| formula | space group | case | functional | remark | result | measured |
|---|---|---|---|---|---|---|
| cubic perovskite MnRbF<sub>3</sub> | - | - | GGA-PBE | not the ground state | atomic volume 15.9 A^3/atom | - |
| NdTlTe<sub>2</sub> | R-3m, #166 | on the lattice of CsNdTe2 | r²SCAN | - | near-Fermi-level density of states (DOS, window half-width ≈ 0.2 eV) 1.247 states/eV per atom; mean Fermi velocity ⟨v<sub>F</sub>⟩ 1.222 10⁵ m/s; spin polarization around the Fermi energy 91.31 %; max. atomic spin moment m<sub>s</sub> 2.992 μ_B | - |
| InAlO3 | R3 | +1.5% biaxial strain in the (0001) plane | GLLB-SC | - | m<sub>e</sub>* 0.34 m₀ | - |
| TaBiCd<sub>2</sub>O<sub>6</sub> | R-3, #148 | -3% biaxial strain in the (0001) plane, other dimensions held | HSE06@PBE | - | calculated bandgap 3.09 eV | - |
| VBi<sub>2</sub>AsO<sub>8</sub> | I-4, #82 | +1.6% biaxial strain in the (110) plane | GGA-PBE | doubtful | directionally averaged hole effective mass (harmonic mean) 1.143 m₀ | - |
| rhombohedral BiBa<sub>2</sub>SbO<sub>6</sub> | - | - | GGA-PBEsol | - | atomic volume 15.6 A^3/atom | volume = 15.66 Å³/atom (diffraction) |
| Sn<sub>2</sub>AuCu<sub>2</sub>In | I4mm, #107 | - | GGA-PBE | - | near-Fermi-level density of states (DOS, window half-width ≈ 0.2 eV) 0.425 states/eV per atom | - |
| Al₃PtCoRu | P4mm, No. 99 | - | GGA-PBE | - | near-Fermi-level density of states (DOS, window half-width ≈ 0.2 eV) 0.327 states/eV per atom; spin polarization around the Fermi energy 6.98 %; max. atomic spin moment m<sub>s</sub> 0.391 μ_B | - |
| HfW2TiO8 | P2/m | +1.2% biaxial strain in the (001) plane | GGA-PBEsol | - | atomic volume 11.4 A^3/atom | - |
| GeSi3O8 | C2/m | - | r²SCAN | - | m<sub>e</sub>* 0.47 m₀ | - |
| Mg7Ta | Fm-3m | - | GGA-PBE | doubtful | near-Fermi-level density of states (DOS, window half-width ≈ 0.2 eV) 0.395 states/eV per atom | - |
| SnSiO<sub>4</sub> | I-4, #82 | - | SCAN | doubtful | directionally averaged hole effective mass (harmonic mean) 4.870 m₀ | - |